Relaxed structures from a DFT study of Br on O's site in SiO2 (P3221)

They can include metastable forms and reference structures, such as a clean host or a free molecule. Learned potentials proposed many of the starting structures, and made any amorphous part.

A periodic cell (BrO47Si24, charge -1), relaxed in r2SCAN with forces of up to 0.19 eV/Å left:
72
Lattice="-4.9196 -8.521 0 -9.8392 0 0 0 0 -10.8317" pbc="T T T"
Si -8.318 -6.124 -10.793
Si -6.262 -2.169 -10.697
O -11.901 -6.421 -10.277
O -6.799 -6.091 -10.254
O -9.718 -1.442 -10.139
O -4.874 -1.769 -9.987
O -2.323 -2.407 -9.935
O -9.368 -6.734 -9.717
O -4.537 -6.891 -9.622
O -7.403 -2.445 -9.598
Si -10.827 -6.472 -9.072
Si -3.644 -2.205 -9.036
Si -8.759 -1.867 -8.92
Si -5.887 -6.297 -8.849
O -3.976 -3.626 -8.371
O -10.898 -5.064 -8.287
O -6.46 -7.643 -8.089
O -8.37 -0.567 -8.056
O -11.112 -7.672 -8.033
O -3.395 -1.026 -7.97
Br -7.62 -4.833 -7.871
O -9.563 -2.834 -7.924
Si -4.688 -4.765 -7.452
Si -10.293 -4.077 -7.171
Si -7.104 -0.145 -7.163
Si -7.508 -8.416 -7.147
O -6.265 -1.47 -6.774
O -3.527 -5.662 -6.702
O -8.584 -7.426 -6.45
O -11.473 -3.256 -6.387
O -5.321 -3.904 -6.186
O -1.745 -0.634 -5.977
O -9.63 -4.924 -5.933
O -12.558 -7.969 -5.803
Si -5.87 -2.51 -5.601
Si -13.204 -6.543 -5.372
Si -8.733 -6.185 -5.418
Si -1.353 -2.056 -5.335
O -9.63 -2.033 -4.917
O -7.273 -5.83 -4.798
O -4.69 -1.826 -4.728
O -4.785 -6.741 -4.635
O -7.127 -2.726 -4.61
O -12.166 -5.86 -4.34
O -9.619 -6.738 -4.175
O -2.211 -2.333 -3.997
Si -6.137 -6.424 -3.812
Si -8.499 -2.406 -3.835
Si -3.72 -2.118 -3.476
Si -10.985 -6.442 -3.39
O -6.656 -7.813 -3.166
O -8.901 -3.711 -2.969
O -11.436 -7.86 -2.792
O -8.365 -1.172 -2.803
O -4.171 -3.426 -2.673
O -5.863 -5.388 -2.602
O -3.754 -0.852 -2.479
O -10.772 -5.372 -2.205
Si -7.583 -8.314 -1.941
Si -7.552 -0.142 -1.877
Si -5.029 -4.359 -1.685
Si -9.809 -4.18 -1.71
O -8.359 -7.077 -1.277
O -13.494 -7.631 -1.179
O -10.72 -2.951 -1.211
O -6.054 -3.45 -0.828
O -6.714 -0.913 -0.752
O -1.735 -0.499 -0.834
O -4.009 -5.103 -0.687
O -8.876 -4.681 -0.481
Si -1.212 -1.827 -0.107
Si -13.42 -6.511 -0.002

A periodic cell (BrO107Si54, charge -1), relaxed in r2SCAN:
162
Lattice="7.3794 -4.2605 -10.8317 0 8.521 -10.8317 7.3794 4.2605 10.8317" pbc="T T T"
O 5.836 5.088 -19.001
O 5.688 3.625 -16.863
O 9.118 4.821 -16.929
Si 6.237 2.233 -16.28
Si 8.824 6.278 -16.317
O 7.698 2.44 -15.634
O 7.579 6.128 -15.306
Si 6.181 6.295 -14.533
Si 8.677 1.977 -14.441
Si 11.161 6.252 -14.417
O 5.734 4.876 -13.893
O 8.133 0.621 -13.756
O 10.631 4.849 -13.825
O 8.73 3.12 -13.297
O 6.348 7.328 -13.302
O 11.268 7.346 -13.239
Si 9.707 4.23 -12.657
Si 4.806 4.267 -12.713
Si 7.212 -0.009 -12.575
O 3.878 5.419 -12.072
O 8.807 5.385 -11.985
O 6.306 1.126 -11.877
O 8.187 -0.672 -11.474
O 10.671 3.575 -11.542
O 5.716 3.654 -11.528
O 8.202 7.887 -11.485
O 3.368 7.901 -11.446
O 13.076 7.905 -11.424
Si 6.178 2.301 -10.778
Si 3.825 6.471 -10.848
Si 8.756 6.521 -10.837
Si 13.589 6.505 -10.826
O 10.225 6.765 -10.224
O 7.625 2.602 -10.127
O 5.269 6.591 -10.149
O 10.103 1.725 -9.776
O 7.766 -2.62 -9.682
O 2.775 5.967 -9.736
O 5.114 1.879 -9.633
O 12.653 6.01 -9.61
O 7.78 6.051 -9.641
Si 8.685 2.005 -9.059
Si 1.314 6.176 -9.101
Si 6.361 -2.084 -8.955
Si 3.654 2.293 -9.035
Si 6.34 6.331 -8.97
Si 11.193 6.324 -9.004
O 8.15 0.608 -8.505
O 10.633 4.983 -8.311
O 3.238 9.123 -8.341
O 8.367 9.275 -8.288
O 3.868 3.672 -8.234
Br 4.556 -0.655 -8.025
O 6.006 5.078 -8.033
O 1.357 7.312 -7.958
O 6.374 7.63 -8.022
O 8.864 3.085 -7.872
O 11.284 7.52 -7.937
Si 7.417 -0.462 -7.525
Si 5.02 4.114 -7.21
Si 9.715 4.266 -7.194
Si 2.466 8.232 -7.241
Si 7.337 8.638 -7.231
Si 12.182 8.627 -7.172
O 8.592 -1.236 -6.698
O 5.869 2.869 -6.66
O 11.248 1.174 -6.635
O 13.693 5.393 -6.632
O 6.415 9.772 -6.56
O 8.721 5.346 -6.52
O 3.543 7.286 -6.504
O 11.137 9.635 -6.468
O 6.756 0.432 -6.302
O 0.779 3.614 -6.066
O 8.17 7.88 -6.075
O 10.669 3.658 -6.037
O 4.296 4.829 -5.966
Si 6.373 1.801 -5.564
Si 3.613 -1.973 -5.362
Si 1.225 2.218 -5.37
Si 11.175 2.252 -5.431
Si 8.704 6.519 -5.408
Si 3.928 6.26 -5.336
O 2.761 2.339 -4.877
O 7.666 2.422 -4.791
O 12.623 2.468 -4.754
O 10.191 6.743 -4.832
O 5.069 -1.67 -4.727
O 10.118 -1.716 -4.679
O 5.268 6.831 -4.644
O 5.229 1.565 -4.44
O 10.156 1.722 -4.297
O 12.634 5.96 -4.278
O 5.212 10.251 -4.273
O 2.77 6.031 -4.237
O 7.747 6.08 -4.181
O 10.086 10.173 -4.174
Si 3.811 1.869 -3.74
Si 11.176 6.241 -3.653
Si 8.707 1.972 -3.636
Si 13.59 2.038 -3.53
Si 6.281 6.244 -3.535
Si 8.656 10.503 -3.527
O 3.307 0.523 -2.999
O 8.195 0.593 -2.978
O 5.788 4.814 -2.986
O 10.632 4.877 -2.999
O 8.043 9.122 -2.959
O 13.136 0.61 -2.933
O 3.933 3.03 -2.608
O 8.807 3.092 -2.476
O 11.248 7.378 -2.51
O 13.568 3.174 -2.383
O 6.261 7.296 -2.318
O 8.816 11.565 -2.323
Si 4.807 4.165 -1.873
Si 2.404 -0.04 -1.784
Si 7.262 -0.039 -1.825
Si 12.177 0 -1.784
Si 9.731 4.243 -1.818
Si 7.15 8.514 -1.766
O 1.491 1.133 -1.185
O 6.284 1.069 -1.184
O 11.224 1.165 -1.229
O 3.856 5.312 -1.233
O 8.748 5.375 -1.206
O 6.182 9.647 -1.162
O 5.688 3.551 -0.665
O 10.711 3.663 -0.666
O 8.115 7.92 -0.625
Si 3.778 6.439 -0.07
Si 8.654 6.51 -0.057
Si 1.357 2.211 0.011
Si 6.239 2.182 -0.012
Si 11.289 2.274 -0.041
O 12.822 2.343 0.471
O 10.126 6.806 0.495
O 7.72 2.411 0.569
O 5.213 6.671 0.622
O 7.709 10.928 0.555
O 2.822 2.489 0.653
O 10.227 1.77 1.075
O 7.683 5.988 1.118
O 5.256 1.69 1.174
Si 8.794 2.08 1.735
Si 3.799 1.959 1.827
Si 6.237 6.211 1.786
O 5.749 4.825 2.442
O 8.181 9.062 2.403
O 8.791 3.335 2.739
O 10.207 5.641 2.83
O 6.288 7.346 2.938
O 3.917 3.071 2.989
Si 4.803 4.253 3.619
Si 7.237 8.481 3.583
Si 9.556 4.396 3.684
O 8.381 5.262 4.434
O 5.688 3.692 4.848
O 10.214 3.628 4.992
Si 6.249 2.317 5.468
O 7.657 2.585 6.19
O 7.719 6.179 6.772

A periodic cell (BrO47Si24, atomic moments summing to 0.6 μB), relaxed in r2SCAN with forces of up to 0.26 eV/Å left:
72
Lattice="-4.9196 -8.521 0 -9.8392 0 0 0 0 -10.8317" pbc="T T T"
Si -6.048 -2.027 -10.828
O -6.946 -6.561 -10.369
O -11.887 -6.009 -10.285
O -4.568 -1.808 -10.232
O -9.42 -1.653 -10.224
O -2.061 -2.376 -9.726
Si -5.895 -7.575 -9.612
O -4.439 -6.833 -9.644
O -9.459 -6.75 -9.648
O -7.028 -2.418 -9.605
Si -10.937 -6.479 -9.062
Si -3.517 -2.18 -9.068
Si -8.491 -2.148 -8.991
O -11.488 -7.831 -8.381
O -9.134 -3.489 -8.38
O -3.921 -3.558 -8.324
O -6.311 -7.967 -8.09
O -3.505 -0.999 -7.971
O -10.932 -5.328 -7.932
Br -6.573 -5.086 -7.93
O -8.423 -1.038 -7.815
Si -12.453 -8.358 -7.196
Si -10.061 -4.165 -7.247
Si -7.507 -8.483 -7.146
Si -4.95 -3.948 -7.146
O -8.457 -7.285 -6.628
O -13.396 -7.182 -6.629
O -11.034 -3.048 -6.616
O -5.742 -2.649 -6.638
O -9.174 -4.797 -6.053
O -4.194 -4.723 -5.954
O -1.9 -0.65 -5.86
O -6.646 -0.35 -5.936
Si -8.61 -6.185 -5.45
Si -3.705 -6.16 -5.386
Si -1.285 -2.045 -5.351
Si -6.071 -1.74 -5.358
O -12.123 -5.946 -4.656
O -7.198 -5.896 -4.728
O -9.668 -1.808 -4.709
O -4.668 -1.59 -4.592
O -9.636 -6.771 -4.355
O -7.14 -2.442 -4.372
O -4.763 -6.759 -4.317
O -2.271 -2.686 -4.242
Si -11.041 -6.538 -3.614
Si -6.209 -6.543 -3.631
Si -3.707 -2.39 -3.574
Si -8.566 -2.294 -3.633
O -6.821 -7.949 -3.12
O -11.529 -7.958 -3.023
O -4.333 -3.775 -3.044
O -8.985 -3.714 -2.994
O -6.084 -5.556 -2.352
O -10.845 -5.489 -2.399
O -8.467 -1.198 -2.447
O -3.548 -1.409 -2.314
Si -2.657 -0.151 -1.89
Si -9.837 -4.385 -1.792
Si -5.157 -4.365 -1.778
Si -7.514 -0.05 -1.834
O -8.602 -7.657 -1.171
O -13.341 -7.396 -1.206
O -6.055 -3.204 -1.109
O -10.717 -3.27 -1.046
O -1.496 -0.733 -0.93
O -8.814 -5.064 -0.735
O -4.135 -4.921 -0.654
O -6.558 -0.661 -0.686
Si -8.466 -6.488 -0.063
Si -10.851 -2.005 -0.061
Si -13.365 -6.279 -0.033

A periodic cell (BrO107Si54, atomic moments summing to 0.5 μB), relaxed in r2SCAN with forces of up to 0.16 eV/Å left:
162
Lattice="7.3794 -4.2605 -10.8317 0 8.521 -10.8317 7.3794 4.2605 10.8317" pbc="T T T"
O 5.899 4.813 -18.961
O 8.668 5.49 -17.512
O 5.516 3.636 -16.699
Si 6.15 2.257 -16.169
O 7.609 2.523 -15.54
O 7.609 6.028 -15.15
Si 11.082 6.165 -14.538
Si 6.174 6.267 -14.453
Si 8.624 1.979 -14.406
O 10.547 4.781 -13.911
O 8.089 0.59 -13.785
O 5.677 4.874 -13.812
O 11.114 7.267 -13.365
O 6.289 7.365 -13.272
O 8.723 3.062 -13.208
Si 9.68 4.237 -12.658
Si 7.182 -0.033 -12.594
Si 4.774 4.248 -12.628
O 3.844 5.389 -11.971
O 8.781 5.41 -12.017
O 6.243 1.098 -11.933
O 13.101 7.766 -11.737
O 5.745 3.639 -11.489
O 10.688 3.679 -11.525
O 3.273 7.899 -11.481
O 8.17 7.911 -11.5
O 8.153 -0.633 -11.449
Si 8.706 6.534 -10.857
Si 6.228 2.261 -10.809
Si 3.794 6.522 -10.823
O 7.711 2.46 -10.211
O 5.255 6.772 -10.19
O 10.166 6.792 -10.221
O 10.222 1.84 -9.692
O 7.714 6.03 -9.682
O 12.644 6.155 -9.664
Si 6.407 -3.326 -9.619
O 7.849 -2.559 -9.621
O 5.217 1.861 -9.614
O 2.799 6.038 -9.643
Si 8.764 2.069 -9.057
Si 1.318 6.28 -9.058
Si 6.264 6.284 -9.025
Si 11.172 6.344 -9.038
Si 3.778 2.109 -8.933
O 5.728 4.92 -8.351
O 10.701 4.953 -8.384
O 3.269 9.197 -8.374
O 8.214 9.155 -8.401
O 8.354 0.693 -8.321
O 8.78 3.247 -7.956
O 1.339 7.464 -7.958
Br 5.705 -0.798 -7.874
O 6.343 7.411 -7.869
O 11.191 7.475 -7.888
O 3.912 3.154 -7.711
Si 9.706 4.358 -7.261
Si 2.253 8.599 -7.266
Si 4.783 4.388 -7.152
Si 7.268 8.568 -7.234
Si 7.37 0.316 -7.106
Si 12.133 8.544 -7.132
O 11.195 1.205 -6.557
O 3.781 5.541 -6.634
O 8.764 5.511 -6.644
O 13.646 5.484 -6.574
O 6.327 9.731 -6.634
O 11.181 9.732 -6.601
O 6.701 1.632 -6.493
O 10.573 3.717 -6.062
O 3.116 -0.577 -6.013
O 8.159 -0.521 -5.989
O 0.717 3.682 -6.028
O 3.111 7.978 -6.036
O 8.183 7.982 -6.035
O 5.688 3.934 -5.887
Si 8.62 -1.974 -5.463
Si 3.693 -1.961 -5.41
Si 1.227 2.288 -5.392
Si 11.091 2.341 -5.409
Si 3.674 6.599 -5.413
Si 8.671 6.568 -5.424
Si 6.29 2.575 -5.26
O 10.103 -1.819 -4.862
O 12.543 2.611 -4.76
O 5.13 6.828 -4.755
O 5.129 -1.714 -4.724
O 2.689 2.499 -4.747
O 10.109 6.735 -4.719
O 7.632 2.854 -4.425
O 5.195 1.839 -4.325
O 10.069 1.835 -4.266
O 2.686 6.024 -4.268
O 7.613 6.04 -4.328
O 5.174 10.218 -4.323
O 10.074 10.251 -4.273
O 12.569 5.918 -4.188
Si 6.166 6.248 -3.658
Si 3.747 2.006 -3.631
Si 13.516 2.025 -3.61
Si 11.115 6.222 -3.562
Si 8.637 10.52 -3.602
Si 8.685 2.077 -3.477
O 12.905 0.629 -3.083
O 3.282 0.593 -3.002
O 8.11 0.646 -3.004
O 5.664 4.846 -3.032
O 8.098 9.14 -2.972
O 10.589 4.846 -2.914
O 3.818 3.099 -2.436
O 13.624 3.068 -2.382
O 6.284 7.304 -2.443
O 11.21 7.351 -2.408
O 8.766 11.636 -2.438
O 8.893 3.002 -2.174
Si 12.04 -0.095 -1.93
Si 2.347 -0.005 -1.822
Si 7.214 0.001 -1.818
Si 4.77 4.25 -1.824
Si 7.218 8.447 -1.809
Si 9.841 4.189 -1.646
O 11.048 0.955 -1.209
O 6.28 1.135 -1.154
O 1.435 1.168 -1.194
O 3.866 5.419 -1.182
O 6.25 9.518 -1.104
O 8.942 5.301 -0.916
O 5.736 3.65 -0.672
O 8.215 7.825 -0.707
O 10.918 3.552 -0.617
Si 6.247 10.75 -0.068
Si 11.218 2.07 -0.045
Si 1.383 2.27 -0.005
Si 6.257 2.275 -0.007
Si 3.835 6.563 -0.043
Si 8.763 6.544 0.091
O 12.737 1.952 0.471
O 7.739 10.951 0.529
O 2.851 2.546 0.598
O 7.734 2.492 0.599
O 5.301 6.785 0.592
O 10.174 6.95 0.756
O 5.282 1.813 1.198
O 10.201 1.77 1.175
O 7.73 6.099 1.252
Si 8.727 2.016 1.782
Si 3.807 2.052 1.807
Si 6.242 6.321 1.824
O 5.697 4.95 2.473
O 10.525 5.007 2.483
O 8.157 9.195 2.478
O 8.742 3.155 2.928
O 3.828 3.181 2.961
O 6.242 7.465 2.966
Si 4.749 4.324 3.623
Si 9.609 4.321 3.623
Si 7.193 8.586 3.627
O 8.637 5.434 4.269
O 5.664 3.677 4.789
Si 6.196 2.282 5.399
O 7.624 2.54 6.093
O 7.599 6.039 6.595
